Relaxed structures from a DFT study of interstitial Mo in Sb2Se3 (Pnma)

They can include metastable forms and reference structures, such as a clean host or a free molecule. Learned potentials proposed many of the starting structures, and made any amorphous part.

A periodic cell (MoSb24Se36, charge -4), relaxed in HSE06:
61
Lattice="0 0 -11.609 0 -11.9659 0 -12.0115 0 0" pbc="T T T"
Sb -4.201 -4.957 -11.262
Sb -4.26 -8.937 -11.153
Se -10.341 -4.98 -11.161
Sb -4.311 -1.043 -11.21
Se -10.253 -1.168 -11.071
Se -10.389 -8.969 -11.03
Se -6.649 -4.973 -10.221
Se -6.684 -1.01 -10.174
Se -6.636 -8.964 -10.144
Sb -11.64 -11.031 -9.745
Sb -11.399 -3.085 -9.74
Sb -11.662 -7.163 -9.572
Se -3.589 -11.021 -9.405
Se -3.578 -6.903 -9.403
Se -3.556 -2.979 -9.397
Se -1.059 -9.155 -8.306
Se -9.358 -3.13 -8.082
Se -9.739 -10.761 -7.875
Se -9.627 -7.072 -7.87
Sb -5.693 -10.939 -7.825
Sb -5.698 -6.886 -7.811
Sb -5.713 -2.989 -7.844
Se -0.615 -0.823 -7.479
Se -0.616 -5.024 -7.228
Se -4.516 -8.899 -6.522
Se -4.462 -4.916 -6.522
Se -4.533 -0.997 -6.53
Mo -0.022 -10.4 -6.263
Sb -10.237 -4.868 -6.34
Sb -10.452 -0.687 -6.088
Sb -10.014 -8.786 -5.707
Sb -1.173 -7.95 -5.532
Sb -1.738 -3.281 -5.349
Se -7.485 -11.013 -5.152
Sb -2.454 -10.932 -5.224
Se -7.375 -6.927 -5.124
Se -7.478 -3.027 -5.134
Se -11.435 -2.904 -4.329
Se -11.218 -6.986 -4.039
Sb -6.319 -9.001 -3.798
Sb -6.221 -4.949 -3.784
Sb -6.318 -1.034 -3.808
Se -11.299 -10.807 -3.717
Se -2.533 -5.047 -3.619
Se -2.534 -0.997 -3.513
Se -2.643 -8.979 -3.393
Se -8.448 -8.947 -2.256
Se -8.424 -4.997 -2.296
Se -8.462 -1.006 -2.272
Sb -0.375 -0.91 -2.071
Sb -0.363 -9.017 -2.029
Sb -0.555 -4.907 -1.871
Se -5.362 -10.949 -1.507
Se -5.33 -6.986 -1.498
Se -5.369 -2.973 -1.502
Se -1.502 -10.981 -0.551
Sb -7.742 -10.99 -0.501
Se -1.704 -6.761 -0.479
Se -1.598 -2.947 -0.509
Sb -7.708 -6.917 -0.448
Sb -7.796 -3.045 -0.42

A periodic cell (MoSb24Se36, net moment 2 μB), relaxed in HSE06:
61
Lattice="0 0 -11.609 0 -11.9659 0 -12.0115 0 0" pbc="T T T"
Sb -4.283 -8.908 -11.255
Sb -4.284 -4.947 -11.253
Sb -4.264 -0.928 -11.248
Se -10.558 -9.065 -10.897
Se -10.574 -5.027 -10.921
Se -10.459 -1.023 -10.812
Se -6.632 -8.972 -10.215
Se -6.646 -4.966 -10.244
Se -6.648 -1.009 -10.201
Sb -11.737 -6.99 -9.561
Se -3.497 -10.947 -9.455
Se -3.515 -6.951 -9.473
Sb -11.744 -10.998 -9.415
Sb -11.716 -3.143 -9.395
Se -3.504 -2.996 -9.448
Se -9.556 -6.982 -8.095
Se -9.538 -10.981 -8.011
Se -9.522 -3.007 -8.042
Sb -5.63 -10.947 -7.886
Sb -5.673 -6.891 -7.887
Sb -5.632 -2.97 -7.889
Se -0.633 -9.008 -7.255
Se -0.637 -4.954 -7.338
Se -0.601 -0.918 -7.103
Se -4.509 -8.869 -6.6
Se -4.472 -1 -6.554
Se -4.473 -4.951 -6.525
Sb -10.257 -8.941 -6.276
Sb -10.288 -4.935 -6.282
Sb -10.26 -0.957 -6.031
Sb -2.04 -10.831 -5.401
Se -7.409 -10.999 -5.288
Se -7.528 -7.026 -5.253
Sb -1.7 -2.766 -5.258
Sb -1.841 -6.957 -5.197
Se -7.536 -3.026 -5.234
Se -11.427 -6.958 -4.385
Se -11.322 -2.99 -4.329
Se -10.745 -10.943 -4.166
Sb -6.269 -8.991 -3.972
Sb -6.401 -5.013 -3.892
Sb -6.346 -1.045 -3.886
Se -2.664 -8.979 -3.501
Se -2.474 -4.942 -3.525
Se -2.416 -0.802 -3.492
Mo -0.805 -10.656 -2.974
Se -8.409 -8.99 -2.335
Se -8.536 -5.008 -2.315
Se -8.491 -1.011 -2.307
Sb -0.352 -5.002 -1.88
Sb -11.498 -8.397 -1.775
Se -5.344 -10.984 -1.576
Se -5.384 -6.981 -1.562
Se -5.37 -2.992 -1.599
Sb -0.047 -1.103 -1.354
Se -1.493 -7.018 -0.694
Se -1.588 -3.043 -0.595
Se -1.539 -11.141 -0.529
Sb -7.694 -10.996 -0.523
Sb -7.758 -7 -0.548
Sb -7.704 -3.01 -0.52

A periodic cell (MoSb24Se36, charge +6), relaxed in DD-RSH-CAM:
61
Lattice="0 0 -11.609 0 -11.9659 0 -12.0115 0 0" pbc="T T T"
Sb -4.276 -4.857 -11.206
Sb -4.274 -1.091 -11.223
Se -10.455 -5.032 -11.006
Se -10.447 -1.066 -11.014
Se -10.362 -9.03 -10.914
Se -6.417 -8.944 -10.129
Se -6.628 -5.025 -10.137
Se -6.618 -0.93 -10.138
Sb -11.687 -3.035 -9.803
Sb -11.583 -10.993 -9.615
Sb -11.58 -7.058 -9.605
Se -3.156 -10.892 -9.362
Se -3.131 -6.996 -9.364
Se -3.494 -2.973 -9.397
Mo -4.322 -8.937 -9.191
Se -9.658 -3.018 -7.981
Se -9.503 -11.043 -7.927
Se -9.504 -6.957 -7.917
Sb -5.701 -2.959 -7.879
Sb -6.199 -11.092 -7.373
Sb -6.209 -6.761 -7.37
Se -0.608 -8.991 -7.312
Se -0.761 -5.009 -7.157
Se -0.745 -1 -7.171
Se -4.628 -8.9 -6.714
Se -4.509 -0.935 -6.551
Se -4.522 -4.956 -6.52
Sb -10.34 -4.995 -6.224
Sb -10.328 -1.044 -6.226
Sb -10.34 -9.006 -6.15
Sb -1.709 -11.088 -5.438
Sb -1.73 -6.87 -5.394
Sb -1.851 -2.994 -5.256
Se -7.605 -2.994 -5.166
Se -7.563 -11.078 -5.053
Se -7.568 -6.921 -5.057
Se -11.446 -10.959 -4.237
Se -11.446 -7.026 -4.238
Se -11.521 -2.994 -4.137
Sb -6.327 -4.888 -3.856
Sb -6.291 -1.112 -3.864
Sb -6.322 -8.973 -3.583
Se -2.607 -0.96 -3.555
Se -2.597 -5.024 -3.539
Se -2.633 -8.961 -3.303
Se -8.528 -8.966 -2.264
Se -8.441 -4.944 -2.2
Se -8.409 -1.023 -2.212
Sb -0.418 -4.948 -2.07
Sb -0.434 -1.021 -2.08
Sb -0.286 -8.972 -2.011
Se -5.342 -6.947 -1.688
Se -5.334 -10.973 -1.647
Se -5.304 -2.985 -1.359
Sb -3.565 -8.942 -0.79
Se -1.55 -2.984 -0.628
Sb -7.702 -11.044 -0.485
Se -1.49 -10.894 -0.501
Se -1.45 -7.013 -0.502
Sb -7.696 -6.913 -0.493
Sb -7.766 -3 -0.291

A periodic cell (MoSb24Se36, charge +5, net moment 1 μB), relaxed in DD-RSH-CAM:
61
Lattice="0 0 -11.609 0 -11.9659 0 -12.0115 0 0" pbc="T T T"
Sb -4.348 -4.991 -11.255
Sb -4.379 -9.054 -11.09
Sb -4.4 -0.955 -11.095
Se -10.259 -9.226 -10.872
Se -10.502 -4.992 -10.87
Se -10.265 -0.764 -10.896
Se -6.747 -5.018 -10.216
Sb -0.018 -10.97 -10.082
Se -6.845 -9.042 -10.041
Se -6.848 -0.96 -10.012
Mo -8.52 -10.977 -9.94
Se -3.61 -7.037 -9.438
Sb -11.578 -6.941 -9.396
Sb -11.551 -3.009 -9.414
Se -3.619 -2.97 -9.443
Se -3.477 -10.983 -9.343
Se -9.385 -7.013 -7.962
Se -9.379 -2.941 -7.964
Se -9.361 -10.983 -7.822
Sb -5.656 -6.959 -7.71
Sb -5.658 -2.994 -7.689
Sb -5.57 -10.952 -7.597
Se -0.47 -4.973 -7.483
Se -0.526 -8.948 -7.229
Se -0.538 -0.985 -7.212
Se -4.407 -8.882 -6.362
Se -4.431 -4.986 -6.45
Se -4.398 -1.04 -6.375
Sb -10.102 -4.969 -6.336
Sb -10.292 -8.776 -5.96
Sb -10.295 -1.155 -5.953
Sb -1.646 -10.931 -5.478
Se -7.422 -11.027 -5.265
Sb -1.734 -6.955 -5.304
Sb -1.728 -2.924 -5.308
Se -7.511 -6.967 -5.164
Se -7.508 -3.083 -5.173
Se -11.351 -10.955 -4.286
Se -11.32 -6.884 -4.302
Se -11.33 -3.042 -4.284
Sb -6.3 -8.986 -3.898
Sb -6.292 -1.068 -3.899
Sb -6.333 -5.027 -3.761
Se -2.442 -8.936 -3.591
Se -2.455 -0.972 -3.592
Se -2.379 -4.969 -3.528
Se -8.618 -8.954 -2.474
Se -8.61 -1.077 -2.47
Se -8.568 -5.011 -2.281
Sb -0.303 -8.849 -2.087
Sb -0.305 -1.035 -2.098
Se -5.373 -10.993 -1.682
Sb -0.327 -4.936 -1.744
Se -5.441 -7.05 -1.501
Se -5.438 -2.96 -1.469
Sb -7.83 -11.001 -1.088
Se -1.504 -10.912 -0.733
Se -1.476 -6.984 -0.557
Se -1.484 -2.877 -0.566
Sb -7.8 -6.945 -0.487
Sb -7.808 -3.118 -0.464

A periodic cell (MoSb24Se36, charge +4, net moment 2 μB), relaxed in DD-RSH-CAM:
61
Lattice="0 0 -11.609 0 -11.9659 0 -12.0115 0 0" pbc="T T T"
Sb -4.361 -4.997 -11.299
Sb -4.266 -8.966 -11.084
Se -10.579 -5.051 -11.061
Sb -4.26 -1.026 -11.076
Se -10.533 -9.089 -10.957
Se -10.53 -0.985 -10.948
Se -6.652 -4.994 -10.095
Se -6.662 -0.96 -10.066
Se -6.651 -9.041 -10.044
Sb -11.759 -7.061 -9.731
Sb -11.757 -3.013 -9.73
Sb -11.757 -11.017 -9.556
Se -3.497 -6.988 -9.391
Se -3.503 -3.008 -9.379
Se -3.514 -10.979 -9.287
Se -9.457 -7.079 -8.289
Se -9.451 -2.988 -8.291
Se -9.515 -11 -8.083
Sb -5.662 -7.048 -7.912
Sb -5.657 -2.904 -7.889
Sb -5.614 -10.95 -7.623
Se -0.661 -5.01 -7.46
Se -0.58 -8.939 -7.278
Se -0.587 -1.073 -7.3
Sb -10.209 -5.031 -6.915
Se -4.483 -4.971 -6.487
Sb -10.222 -9.099 -6.272
Se -4.561 -8.886 -6.339
Sb -10.239 -0.973 -6.279
Se -4.546 -1.041 -6.333
Sb -1.675 -10.973 -5.436
Sb -1.599 -6.942 -5.291
Sb -1.63 -3.05 -5.296
Se -7.554 -11.01 -5.095
Se -7.742 -6.795 -5.098
Se -7.715 -3.227 -5.065
Se -11.27 -11.008 -4.441
Se -11.208 -6.984 -4.182
Mo -9.517 -5.005 -4.213
Sb -6.027 -5.028 -4.238
Se -11.201 -3.039 -4.232
Sb -6.507 -9.052 -3.627
Se -2.363 -8.974 -3.623
Sb -6.483 -1.006 -3.637
Se -2.373 -1.04 -3.627
Se -2.483 -4.995 -3.537
Se -8.658 -1.039 -2.155
Se -8.671 -8.971 -2.14
Se -8.571 -5.025 -2.015
Sb -0.318 -9.012 -1.88
Sb -0.381 -4.994 -1.851
Sb -0.324 -0.977 -1.893
Se -5.516 -10.98 -1.665
Se -5.462 -7.025 -1.398
Se -5.438 -2.965 -1.412
Se -1.606 -10.974 -0.65
Se -1.584 -7.032 -0.612
Se -1.58 -2.919 -0.601
Sb -7.861 -10.999 -0.498
Sb -7.761 -7.13 -0.202
Sb -7.738 -2.889 -0.228

A periodic cell (MoSb24Se36, charge +3, net moment 3 μB), relaxed in DD-RSH-CAM:
61
Lattice="0 0 -11.609 0 -11.9659 0 -12.0115 0 0" pbc="T T T"
Sb -4.326 -5.012 -11.295
Sb -4.369 -9.049 -11.133
Sb -4.393 -0.984 -11.143
Se -10.356 -9.2 -10.905
Se -10.468 -5.008 -10.914
Se -10.371 -0.826 -10.91
Se -6.734 -5.031 -10.263
Mo -8.49 -11.006 -10.218
Se -6.783 -9.019 -10.038
Se -6.792 -1.022 -10.027
Sb -11.793 -10.98 -9.544
Sb -11.548 -6.977 -9.464
Se -3.594 -7.035 -9.463
Sb -11.546 -3.02 -9.467
Se -3.606 -3.001 -9.47
Se -3.485 -11.002 -9.377
Se -9.403 -7.014 -7.973
Se -9.406 -2.96 -7.974
Se -9.637 -10.979 -7.929
Sb -5.654 -6.958 -7.752
Sb -5.603 -10.969 -7.742
Sb -5.658 -3.03 -7.745
Se -0.513 -4.992 -7.461
Se -0.605 -8.927 -7.227
Se -0.608 -1.024 -7.221
Se -4.402 -4.99 -6.479
Se -4.435 -8.919 -6.444
Se -4.438 -1.046 -6.45
Sb -10.202 -4.983 -6.275
Sb -10.296 -8.85 -6.064
Sb -10.292 -1.107 -6.074
Sb -1.69 -10.932 -5.415
Se -7.456 -11.047 -5.304
Sb -1.746 -6.93 -5.279
Sb -1.751 -2.966 -5.281
Se -7.507 -6.984 -5.216
Se -7.511 -3.116 -5.218
Se -11.384 -10.962 -4.288
Se -11.344 -6.922 -4.319
Se -11.354 -3.038 -4.319
Sb -6.285 -9.012 -4
Sb -6.282 -1.088 -4.001
Sb -6.334 -5.044 -3.799
Se -2.474 -8.925 -3.581
Se -2.491 -0.997 -3.582
Se -2.452 -4.966 -3.484
Se -8.593 -8.961 -2.543
Se -8.596 -1.104 -2.545
Se -8.546 -5.033 -2.289
Sb -0.362 -8.938 -1.986
Sb -0.369 -0.943 -1.999
Sb -0.345 -4.938 -1.803
Se -5.319 -11.01 -1.746
Se -5.427 -7.067 -1.526
Se -5.43 -2.986 -1.513
Sb -7.783 -11.019 -1.23
Se -1.547 -10.92 -0.655
Se -1.492 -2.898 -0.551
Sb -7.778 -6.985 -0.481
Se -1.488 -6.97 -0.545
Sb -7.794 -3.106 -0.486

A periodic cell (MoSb24Se36, charge +2, net moment 2 μB), relaxed in DD-RSH-CAM:
61
Lattice="0 0 -11.609 0 -11.9659 0 -12.0115 0 0" pbc="T T T"
Sb -4.289 -4.965 -11.253
Sb -4.348 -9.004 -11.132
Sb -4.366 -0.929 -11.149
Se -10.347 -9.183 -10.895
Se -10.425 -5.009 -10.907
Se -10.314 -0.837 -10.873
Mo -8.455 -10.965 -10.195
Se -6.705 -4.998 -10.241
Se -6.754 -0.983 -10.014
Se -6.746 -9.012 -9.931
Sb -11.778 -11.001 -9.559
Sb -11.513 -6.996 -9.496
Sb -11.542 -3.016 -9.489
Se -3.476 -10.968 -9.365
Se -3.58 -7.002 -9.436
Se -3.589 -2.962 -9.443
Se -9.638 -10.967 -7.913
Se -9.408 -7.005 -7.942
Se -9.423 -2.991 -7.939
Sb -5.62 -10.917 -7.768
Sb -5.65 -6.937 -7.738
Sb -5.637 -2.992 -7.717
Se -0.551 -4.988 -7.351
Se -0.604 -8.928 -7.199
Se -0.611 -1.026 -7.202
Se -4.432 -8.888 -6.425
Se -4.389 -4.956 -6.448
Se -4.436 -1.011 -6.43
Sb -10.23 -4.99 -6.216
Sb -10.283 -8.88 -6.063
Sb -10.288 -1.106 -6.08
Sb -1.697 -10.931 -5.382
Se -7.457 -11.022 -5.27
Sb -1.733 -6.908 -5.317
Sb -1.737 -2.98 -5.295
Se -7.498 -6.967 -5.182
Se -7.499 -3.09 -5.177
Se -11.383 -10.965 -4.268
Se -11.37 -6.95 -4.26
Se -11.355 -3.023 -4.28
Sb -6.283 -8.995 -3.959
Sb -6.263 -1.055 -3.974
Sb -6.316 -5.023 -3.775
Se -2.483 -8.929 -3.573
Se -2.481 -0.994 -3.558
Se -2.467 -4.96 -3.477
Se -8.577 -8.943 -2.499
Se -8.561 -1.077 -2.499
Se -8.518 -5.014 -2.245
Sb -0.375 -8.943 -2.003
Sb -0.366 -0.95 -1.98
Sb -0.356 -4.956 -1.838
Se -5.308 -10.971 -1.699
Se -5.401 -7.034 -1.502
Se -5.399 -2.962 -1.499
Sb -7.789 -10.987 -1.141
Se -1.532 -10.928 -0.613
Se -1.476 -6.983 -0.535
Sb -7.765 -3.057 -0.467
Se -1.466 -2.914 -0.527
Sb -7.741 -6.952 -0.433

A periodic cell (MoSb24Se36, charge +1, net moment 1 μB), relaxed in DD-RSH-CAM:
61
Lattice="0 0 -11.609 0 -11.9659 0 -12.0115 0 0" pbc="T T T"
Sb -4.279 -4.977 -11.241
Sb -4.39 -0.931 -11.16
Sb -4.374 -9.02 -11.137
Se -10.311 -9.193 -10.91
Se -10.408 -5.015 -10.907
Se -10.291 -0.83 -10.907
Mo -8.459 -10.984 -10.226
Se -6.701 -5.006 -10.247
Se -6.752 -9.022 -9.912
Se -6.742 -0.965 -9.928
Sb -11.773 -11.002 -9.606
Sb -11.517 -7.023 -9.54
Sb -11.526 -3.006 -9.516
Se -3.465 -10.97 -9.374
Se -3.577 -7.009 -9.445
Se -3.595 -2.97 -9.45
Se -9.629 -10.974 -7.934
Se -9.433 -6.985 -7.94
Se -9.426 -2.987 -7.934
Sb -5.613 -10.928 -7.795
Sb -5.637 -6.946 -7.726
Sb -5.641 -2.979 -7.716
Se -0.584 -4.959 -7.286
Se -0.625 -8.917 -7.185
Se -0.625 -1.026 -7.189
Se -4.42 -8.889 -6.423
Se -4.375 -4.95 -6.446
Se -4.429 -1.014 -6.428
Sb -10.256 -4.983 -6.187
Sb -10.276 -8.892 -6.108
Sb -10.28 -1.077 -6.112
Sb -1.702 -10.93 -5.366
Se -7.458 -11.03 -5.276
Sb -1.727 -6.902 -5.324
Sb -1.736 -2.99 -5.3
Se -7.49 -6.967 -5.182
Se -7.494 -3.094 -5.175
Se -11.38 -10.959 -4.273
Se -11.369 -6.951 -4.26
Se -11.37 -3.003 -4.246
Sb -6.276 -1.049 -3.95
Sb -6.291 -9.008 -3.946
Sb -6.307 -5.02 -3.782
Se -2.473 -8.928 -3.556
Se -2.486 -4.96 -3.457
Se -2.486 -0.98 -3.542
Se -8.583 -8.94 -2.516
Se -8.574 -1.087 -2.509
Se -8.51 -5.004 -2.236
Sb -0.358 -8.941 -1.998
Sb -0.359 -0.944 -1.994
Sb -0.357 -4.952 -1.868
Se -5.344 -10.984 -1.693
Se -5.4 -7.046 -1.513
Se -5.388 -2.964 -1.507
Sb -7.85 -10.99 -1.1
Se -1.518 -10.913 -0.598
Se -1.456 -6.987 -0.526
Sb -7.746 -3.049 -0.461
Se -1.443 -2.91 -0.526
Sb -7.738 -6.962 -0.442

A periodic cell (MoSb24Se36), relaxed in DD-RSH-CAM:
61
Lattice="0 0 -11.609 0 -11.9659 0 -12.0115 0 0" pbc="T T T"
Sb -4.257 -8.908 -11.234
Sb -4.249 -4.897 -11.172
Sb -4.246 -0.914 -11.236
Se -10.536 -9.055 -10.953
Se -10.494 -1.017 -10.933
Se -10.515 -5.016 -10.847
Se -6.614 -8.957 -10.175
Se -6.689 -4.977 -10.171
Se -6.628 -0.99 -10.175
Sb -11.752 -11.053 -9.612
Sb -11.785 -6.994 -9.604
Sb -11.849 -3.074 -9.638
Se -3.462 -10.935 -9.433
Se -3.48 -6.955 -9.418
Se -3.547 -2.985 -9.37
Se -9.567 -10.97 -8.097
Se -9.585 -7.042 -8.084
Se -9.563 -2.98 -8.096
Sb -5.658 -6.888 -7.871
Sb -5.611 -10.933 -7.85
Sb -5.686 -2.947 -7.815
Se -0.72 -8.975 -7.258
Se -0.702 -4.957 -7.333
Se -0.659 -0.909 -7.162
Se -4.489 -8.862 -6.548
Se -4.508 -4.931 -6.468
Se -4.449 -0.983 -6.507
Sb -10.321 -8.93 -6.336
Sb -10.354 -4.946 -6.255
Sb -10.23 -1.107 -6.333
Sb -1.93 -10.752 -5.402
Se -7.377 -10.996 -5.289
Sb -1.702 -2.795 -5.32
Se -7.535 -7.026 -5.24
Sb -1.831 -6.913 -5.243
Se -7.559 -3.006 -5.196
Se -11.398 -6.928 -4.419
Se -11.314 -2.994 -4.39
Sb -6.246 -8.979 -3.963
Se -10.578 -11.008 -3.94
Sb -6.416 -5.015 -3.847
Sb -6.348 -1.034 -3.848
Se -2.58 -8.996 -3.477
Se -2.489 -4.923 -3.516
Se -2.349 -0.821 -3.45
Mo -0.601 -10.642 -3.049
Se -8.396 -8.999 -2.318
Se -8.55 -4.997 -2.265
Se -8.487 -1.013 -2.26
Sb -11.484 -8.404 -1.823
Sb -0.425 -4.998 -1.808
Sb -0.217 -1.035 -1.681
Se -5.358 -6.966 -1.563
Se -5.354 -2.993 -1.557
Se -5.334 -10.976 -1.528
Se -1.47 -7.091 -0.651
Se -1.551 -11.07 -0.633
Sb -7.709 -10.996 -0.491
Sb -7.71 -6.993 -0.504
Sb -7.689 -3.026 -0.454
Se -1.681 -3.314 -0.321

A periodic cell (MoSb24Se36, charge -1, net moment 1 μB), relaxed in DD-RSH-CAM:
61
Lattice="0 0 -11.609 0 -11.9659 0 -12.0115 0 0" pbc="T T T"
Sb -4.257 -8.9 -11.241
Sb -4.227 -4.88 -11.191
Sb -4.234 -0.901 -11.246
Se -10.528 -9.077 -10.93
Se -10.544 -5.05 -10.915
Se -10.469 -1.003 -10.937
Se -6.617 -8.963 -10.184
Se -6.675 -4.967 -10.18
Se -6.628 -0.991 -10.187
Sb -11.727 -11.067 -9.567
Sb -11.768 -7.009 -9.588
Sb -11.771 -3.088 -9.586
Se -3.473 -10.933 -9.433
Se -3.489 -6.954 -9.425
Se -3.55 -2.981 -9.377
Se -9.576 -7.031 -8.091
Se -9.549 -3.006 -8.094
Se -9.552 -10.97 -8.045
Sb -5.621 -10.939 -7.851
Sb -5.678 -6.89 -7.886
Sb -5.706 -2.953 -7.848
Se -0.686 -4.958 -7.351
Se -0.705 -8.994 -7.255
Se -0.609 -0.907 -7.119
Se -4.499 -8.859 -6.563
Se -4.521 -4.933 -6.492
Se -4.455 -0.994 -6.526
Sb -10.325 -8.943 -6.286
Sb -10.322 -4.917 -6.316
Sb -10.213 -1.007 -6.164
Sb -1.962 -10.781 -5.414
Se -7.367 -11.003 -5.288
Sb -1.685 -2.803 -5.299
Se -7.532 -7.026 -5.234
Sb -1.85 -6.931 -5.197
Se -7.563 -3.022 -5.194
Se -11.414 -6.938 -4.403
Se -11.301 -3.008 -4.366
Se -10.631 -10.992 -4.127
Sb -6.235 -8.976 -3.955
Sb -6.4 -5.017 -3.856
Sb -6.344 -1.045 -3.857
Se -2.659 -8.981 -3.49
Se -2.501 -4.929 -3.511
Se -2.344 -0.843 -3.462
Mo -0.677 -10.597 -3.038
Se -8.4 -8.997 -2.32
Se -8.539 -5 -2.273
Se -8.49 -1.012 -2.278
Sb -11.442 -8.384 -1.809
Sb -0.426 -4.997 -1.766
Sb -0.194 -0.994 -1.685
Se -5.366 -6.979 -1.568
Se -5.353 -2.989 -1.56
Se -5.336 -10.979 -1.54
Se -1.585 -11.079 -0.615
Se -1.468 -7.104 -0.647
Sb -7.719 -11 -0.508
Sb -7.728 -6.997 -0.513
Sb -7.689 -3.024 -0.454
Se -1.697 -3.292 -0.331

A periodic cell (MoSb24Se36, charge -2, net moment 2 μB), relaxed in DD-RSH-CAM:
61
Lattice="0 0 -11.609 0 -11.9659 0 -12.0115 0 0" pbc="T T T"
Sb -4.334 -4.961 -11.255
Sb -4.263 -8.929 -11.101
Mo -6.231 -2.352 -11.079
Se -10.436 -8.965 -10.933
Se -10.521 -5.059 -10.883
Se -10.565 -0.998 -10.894
Se -6.685 -4.844 -10.213
Se -6.624 -9.032 -10.121
Se -3.862 -2.808 -9.669
Se -3.557 -11.098 -9.564
Sb -11.695 -10.907 -9.575
Sb -11.715 -7.061 -9.611
Sb -11.749 -3.04 -9.585
Se -3.429 -6.968 -9.426
Se -7.169 -1.141 -9.04
Se -9.578 -10.895 -7.984
Se -9.573 -7 -8.007
Se -9.615 -3.054 -8.007
Sb -5.627 -11.036 -7.882
Sb -5.489 -6.984 -7.676
Sb -5.743 -2.992 -7.627
Se -0.649 -0.963 -7.279
Se -0.663 -8.944 -7.171
Se -0.692 -4.986 -7.227
Se -4.341 -8.936 -6.414
Se -4.428 -1.006 -6.431
Se -4.291 -5.084 -6.307
Sb -10.282 -8.941 -6.163
Sb -10.316 -5.029 -6.224
Sb -10.291 -0.986 -6.246
Se -7.537 -11.018 -5.251
Sb -1.732 -10.867 -5.298
Se -7.523 -6.947 -5.272
Sb -1.773 -6.928 -5.313
Sb -1.729 -2.952 -5.305
Se -7.509 -3.061 -5.225
Se -11.36 -10.975 -4.284
Se -11.378 -6.964 -4.268
Se -11.353 -2.957 -4.306
Sb -6.499 -8.985 -3.873
Sb -6.301 -5.015 -3.828
Sb -6.313 -1.058 -3.839
Se -2.435 -8.944 -3.477
Se -2.418 -4.935 -3.493
Se -2.444 -0.951 -3.515
Se -8.659 -0.993 -2.506
Se -8.579 -9.036 -2.281
Se -8.538 -5.037 -2.347
Sb -0.223 -8.877 -1.986
Sb -0.233 -4.924 -1.958
Sb -0.29 -0.939 -1.956
Se -5.332 -10.936 -1.79
Se -5.207 -2.988 -1.781
Se -5.405 -7.03 -1.574
Sb -8.654 -2.959 -0.702
Se -1.396 -10.85 -0.641
Sb -7.778 -7.202 -0.563
Se -1.452 -6.917 -0.636
Se -1.455 -2.963 -0.617
Sb -7.342 -11.863 -0.311
Sb -4.09 -0.821 -0.184

A periodic cell (MoSb24Se36, charge -3, net moment 1 μB), relaxed in DD-RSH-CAM:
61
Lattice="0 0 -11.609 0 -11.9659 0 -12.0115 0 0" pbc="T T T"
Sb -4.253 -8.945 -11.154
Sb -4.21 -4.958 -11.24
Sb -4.309 -1.026 -11.203
Se -10.355 -4.991 -11.056
Se -10.291 -1.148 -11.09
Se -10.412 -9.034 -11
Se -6.644 -4.968 -10.22
Se -6.684 -1.006 -10.161
Se -6.637 -8.964 -10.141
Sb -11.715 -11.035 -9.786
Sb -11.457 -3.053 -9.713
Sb -11.67 -7.136 -9.592
Se -3.571 -11.014 -9.399
Se -3.548 -6.906 -9.402
Se -3.534 -2.981 -9.399
Se -1.091 -9.134 -8.291
Se -9.408 -3.036 -8.031
Se -9.78 -10.769 -7.901
Se -9.611 -7.087 -7.874
Sb -5.699 -10.932 -7.818
Sb -5.683 -6.872 -7.811
Sb -5.7 -2.985 -7.831
Se -0.666 -0.844 -7.306
Se -0.605 -5.024 -7.249
Se -4.518 -8.889 -6.502
Se -4.444 -4.905 -6.502
Se -4.517 -0.984 -6.523
Mo -0.093 -10.412 -6.299
Sb -10.233 -4.886 -6.314
Sb -10.376 -0.725 -6.141
Sb -10.015 -8.814 -5.712
Sb -1.194 -7.917 -5.538
Sb -1.733 -3.255 -5.337
Se -7.48 -11.015 -5.171
Sb -2.552 -10.9 -5.168
Se -7.464 -3.021 -5.16
Se -7.386 -6.938 -5.145
Se -11.409 -2.933 -4.307
Se -11.203 -6.98 -4.064
Se -11.269 -10.849 -3.838
Sb -6.307 -9.004 -3.809
Sb -6.234 -4.958 -3.796
Sb -6.304 -1.026 -3.816
Se -2.503 -5.076 -3.615
Se -2.539 -0.995 -3.506
Se -2.621 -8.948 -3.351
Se -8.461 -8.952 -2.272
Se -8.444 -4.991 -2.299
Se -8.469 -1 -2.286
Sb -0.313 -9.026 -2.028
Sb -0.352 -0.944 -2.043
Sb -0.505 -4.932 -1.916
Se -5.36 -10.944 -1.509
Se -5.34 -6.985 -1.52
Se -5.367 -2.974 -1.51
Se -1.495 -10.962 -0.568
Se -1.559 -2.937 -0.552
Sb -7.747 -10.984 -0.495
Sb -7.707 -6.929 -0.462
Se -1.631 -6.822 -0.513
Sb -7.785 -3.022 -0.446
